Computed values

r²SCAN+rVV10 gives Hf3Te2 (space group I4/mmm) a cell volume per atom of 25 Å³ per atom.
DFT-r2SCAN gives a randomly mixed alloy of Ba3V1.8Nb0.2O8 (space group R-3m) a cell volume per atom of 16 Å³ per atom.
r²SCAN+rVV10 predicts that a randomly mixed alloy of Mo(Se0.75S0.25)2 (space group P63/mmc) has a cell volume per atom of 20 Å³ per atom.
DFT-r2SCAN gives a randomly mixed alloy of Zn0.933Ca0.067Se (space group F-43m) a cell volume per atom of 23 Å³ per atom.
r²SCAN+rVV10 gives a randomly mixed alloy of Ga0.633Au0.367Sb (space group F-43m) (remark: Its Au was calculated without spin, though such an ion may have a moment. In our three tests the state with spin was the lower, so these values may be a wrong state's) a cell volume per atom of 28 Å³ per atom.
Experimentally, PbSe (Fm-3m) has a volume of 28.45 Å³/atom (120 K, diffraction). r²SCAN+rVV10 gives rock-salt PbSe (space group Fm-3m) a cell volume per atom of 29 Å³ per atom.
DFT-r2SCAN gives a randomly mixed alloy of Nb0.75Cr0.25B2 (space group P6/mmm) a cell volume per atom of 9 Å³ per atom.
r²SCAN+rVV10 predicts that SiTe (space group C2) has a cell volume per atom of 31 Å³ per atom.
r²SCAN+rVV10 predicts that C7H8O2S (space group P21/c) has a cell volume per atom of 10 Å³ per atom.
DFT-r2SCAN gives NbAl3Sr3Si2O14 (space group P321) a cell volume per atom of 13 Å³ per atom.
DFT-r2SCAN gives W2NiP3 (space group C2/m) a cell volume per atom of 14 Å³ per atom.
DFT-r2SCAN gives Mn23Dy6 (space group Fm-3m) a cell volume per atom of 18 Å³ per atom.